Computed values

Formula	Space group	Case	lab value	Theory	Remark	Calculated direct gap E_g,dir [eV]
InAlS3	R32	-	-	r²SCAN	-	2.087
wurtzite InN	P63mc	-	band gap = 0.7 eV (approximate)	B3LYP	-	1.141
ordered In0.5Al0.5N	P3m1	-	In0.5Al0.5N (alloy, wurtzite, P63mc): optical gap = 2.56 eV (film, sputtered on sapphire, degenerate n-type 10^20-10^21 cm-3, Burstein-Moss shifted)	GGA-PBE	-	0.515
In2SeS	P-6m2	+0.75% biaxial strain in the (0001) plane	-	PBE0@PBE	-	1.705
B1 RbF	-	-	band gap = 10.4 eV	GW (G₀W₀@LDA)	-	9.167
ZrPI	-	two-dimensional (2D) nanosheet, biaxial in-plane strain ε = +2%	-	GGA-PBE	-	1.933
cubic AlLaO3	Pm-3m	-	AlLaO3 (R-3c): band gap = 5.6 eV (single crystal, optical measurement)	HSEsol	-	4.933
H3TeCCl3	P21/c	-2% strain applied along the [010] axis	-	HSE06@PBE	-	4.137
ordered In0.5Ga0.5S	-	two-dimensional (2D) nanosheet, using the InGaSe2 cell parameters	-	HSE06@PBE	-	2.120
LiH	Fm-3m	+3.6% [110]/[001] shear strain	-	r²SCAN	-	3.634
ordered Sc0.8Ga0.2N	R-3m	using the Sc4InN5 cell parameters	-	GGA-PBEsol	-	1.336
WZrO5	Pmm2	at p = 5 GPa	-	HSE06@PBE	-	2.891
WSSe	P-6m2	+1% biaxial strain in the (0001) plane	WSSe (alloy, P63/mmc): optical gap = 1.77 eV (1 layer, micro-photoluminescence peak)	r²SCAN	-	0.953
Sr2GeSi2O8	P4bm	-	-	r²SCAN	-	3.974
cubic perovskite PbCsI3	-	-	-	GGA-PBEsol	-	1.202
SiZrO4	I-4m2	(001) biaxial strain, ε = -3.6%	-	GW (G₀W₀@PBE)	-	5.176
AlH3	Pnnm	-	AlH3 (R-3c): optical gap = 3.72 eV (powder, UV-vis diffuse reflectance absorption edge)	DFT-LDA	-	3.016
ordered Sn0.5Ge0.5S	-	two-dimensional (2D) nanosheet	-	PBE0@PBE	-	2.740
TiSnTa2O8	I-42m	-	-	HSEsol	-	1.512
MoIn2O6	P42/mnm	-	-	WC	-	0.904
GaB5N4P2	Amm2	at p = 3 GPa	-	r²SCAN+D3(BJ)	-	0.906
SnSrLi2S4	I-42m	-	band gap = 3.1 eV (powder, optical absorption edge)	GW (G₀W₀@PBE)	-	3.951
SnSiO4	Cmmm	+1% biaxial strain in the (010) plane	-	GW (G₀W₀@PBE)	-	3.800
3R-MoSe2	R3m	-	MoSe2 (P63/mmc): smallest direct gap = 1.55 eV (single crystal, 300 K, A exciton transition energy, exciton binding not added, piezoreflectance)	PBE+D3(BJ)	-	1.538
CdCaF4	P4/mmm	(100) biaxial strain, ε = +1.6%	-	HSE	-	6.292
ordered Ge0.25Si0.75	P2/m	(001) biaxial strain, ε = +1.6%	-	HSE06@PBE	doubtful: a single step from semilocal orbitals may not be sound here	0.647
anti-CdCl2-type Cs2O	R-3m	-2.25% biaxial strain in the (0001) plane, other dimensions held	unstrained Cs2O (R-3m): smallest direct gap = 2.2 eV (powder, 4.2 K, optical absorption)	GGA-PBEsol	-	1.613
MgHg3S4	Amm2	on the lattice of MgCd3S4	-	PBE0@PBE	-	1.762
half-Heusler SnAuSc	F-43m	-1.5% strain applied along the [001] axis	-	DFT-LDA	doubtful: the gap is so narrow that the bands may be crossed or inverted	1.225
GeSi2N4	Pm	-1.6% uniaxial strain along [001]	-	GGA-PBEsol	-	3.822
NaLiTa2O6	Amm2	-	-	HSE06@PBE	-	4.686
CsKTe	F-43m	on the lattice of CsKSe	-	GW (G₀W₀@PBE)	-	4.215